Compound, Symmetry, Case, experiment, Functional, Remark, Highest-frequency Γ mode without LO–TO splitting [cm⁻¹]
HfCl₄, P2/c, +2% [100] uniaxial strain, -, PBE+D3(BJ), without LO-TO splitting, 384
SnSiC2, R3m, on the lattice of PbSiC2, -, GGA-PBEsol, without LO-TO splitting, 730
Pb₂NbTiO₆, I4mm, -, -, SevenNet-0 (machine-learned potential), without LO-TO splitting, 650
Pt₃IrGe₂Si₂, Pm, -, -, PET-OMat-S (machine-learned potential), without LO-TO splitting, 385
Ba₂NF, P-3m1, (0001) in-plane biaxial strain of +3%, -, GGA-PBE, without LO-TO splitting, 385
LaTaO₄, P2/c, "+1% [001] uniaxial strain, lateral dimensions fixed", "unstrained LaTaO4 (P21/c): highest zone-centre phonon = 832 cm⁻¹ (polycrystal, 97.5% dense, infrared reflectivity fit)", GGA-PBEsol, without LO-TO splitting, 774
GaAlBAs₃, P3m1, (0001) in-plane biaxial strain of -0.8%, -, SevenNet-0 (machine-learned potential), without LO-TO splitting, 533
W4Se7Te, Cm, -, -, GFN1-xTB (tight binding), without LO-TO splitting, 308
InGaNAs, R3m, -, -, GGA-PBE, without LO-TO splitting, 464
InTe, P6₃/mmc, lattice parameters set to InSe values, -, r2SCAN+D3(BJ)-ATM, without LO-TO splitting, 241
HfZr, Cmmm, -, -, GGA-PBE, without LO-TO splitting, 84
In₂Ga₂N₃As, R3m, -, -, GFN1-xTB (tight binding), doubtful: it relaxed to a cell whose proportions differ from the given one's by over 8%; without LO-TO splitting, 450